DFT results

We ran WC on the (010) surface plane of orthorhombic Au2Ag6Sb (Immm, #71) (13.0 Å thick film) and found that its calculated band gap is 0.00 eV.
We ran rVV10 on monoclinic HfZrTi2Se8 (C2/m, #12) and found that its calculated band gap is 0.00 eV.
When the (101) surface plane of tetragonal BaPbCl4 (P4/mmm, #123) (8.2 Å thick film) is calculated with v2-sregTM, the calculated band gap is 3.58 eV.
We ran HSE06 on monoclinic Sr4PdAu3Zn4 (Pm, #6) and found that its calculated band gap is 0.00 eV.
When the (100) surface plane of tetragonal VGe2 (I4/mmm, #139) (9.7 Å thick film) is calculated with r2SCAN, the calculated band gap is 0.00 eV.
Experimentally, bulk NiS2 (cubic pyrite, Pa-3) has a band gap of 0.5 eV (optical spectroscopy). We ran HSE06 on the (100) surface plane of orthorhombic NiS2 (Pnnm, #58) (4.5 Å thick film) and found that its calculated band gap is 0.00 eV.
We ran HSE06 on the (100) surface plane of tetragonal CaPtCuGa2 (I-4m2, #119) (8.2 Å thick film) and found that its calculated band gap is 0.00 eV.
When a sheet of rhombohedral Ag2MoBr6 (R-3, #148) (number of layers: 2) is calculated with optB86b-vdW+SOC, the calculated band gap is 0.00 eV.
We ran HSE06 on the (010) surface plane of monoclinic Y6N5F (C2/m, #12) (10.3 Å thick film) and found that its calculated band gap is 0.00 eV.
We ran GW (G₀W₀@r2SCAN) on monoclinic GaAl4P4Sb (C2, #5) and found that its calculated band gap is 1.47 eV.
When the (010) surface plane of triclinic W2RuSe4 (P-1, #2) (13.2 Å thick film) is calculated with HSE06, the calculated band gap is 1.16 eV.
When orthorhombic CsAu2As (Cmcm, #63) is calculated with HSE06, the calculated band gap is 1.57 eV.
We ran HSE06 on Ca2Au2Al (C2/c) and found that its calculated band gap is 0.00 eV.
When bulk Pd5Te (phase not stated) is measured, the band gap is 0 eV (a metal, no gap). We ran HSEsol on the (010) surface plane of monoclinic Pd5Te (C2/m, #12) (4.0 Å thick film) and found that its calculated band gap is 0.00 eV.
When orthorhombic Y2Ni2Ga (Immm, #71) is calculated with HSE12s, the calculated band gap is 0.00 eV.
When orthorhombic La2Y2BiSb (Imma, #74) is calculated with PBEsol, the calculated band gap is 0.00 eV.
We ran r2SCAN on the (110) surface plane of tetragonal SrMg3La2 (P4/mmm, #123) (8.4 Å thick film) and found that its calculated band gap is 0.00 eV.
We ran r2SCAN+D3(BJ)-ATM on the (100) surface plane of tetragonal RbNbAsO5Cl (P4/nmm, #129) (6.7 Å thick film) and found that its calculated band gap is 3.95 eV.
We ran LDA on the (001) surface plane of orthorhombic MoNiB2 (Pnma, #62) (8.9 Å thick film) and found that its calculated band gap is 0.00 eV.
When the (100) surface plane of orthorhombic AgPS (Pnma, #62) (11.8 Å thick film) is calculated with HSE06, the calculated band gap is 0.78 eV.
We ran HSE06 on the (11-20) surface of Ga4N3P (R3m) (8.3 Å film) and found that its calculated band gap is 1.28 eV.
We ran HSE06 on the (100) surface plane of monoclinic Ag2Al (C2/m, #12) (19.8 Å thick film) and found that its calculated band gap is 0.00 eV.
We ran PBEsol0 on orthorhombic Zn7S3Te4 (Imm2, #44) and found that its calculated band gap is 2.15 eV.
We ran LDA+U on trigonal UV2O6 (P-31m, #162) (remark: doubtful) and found that its calculated band gap is 0.00 eV.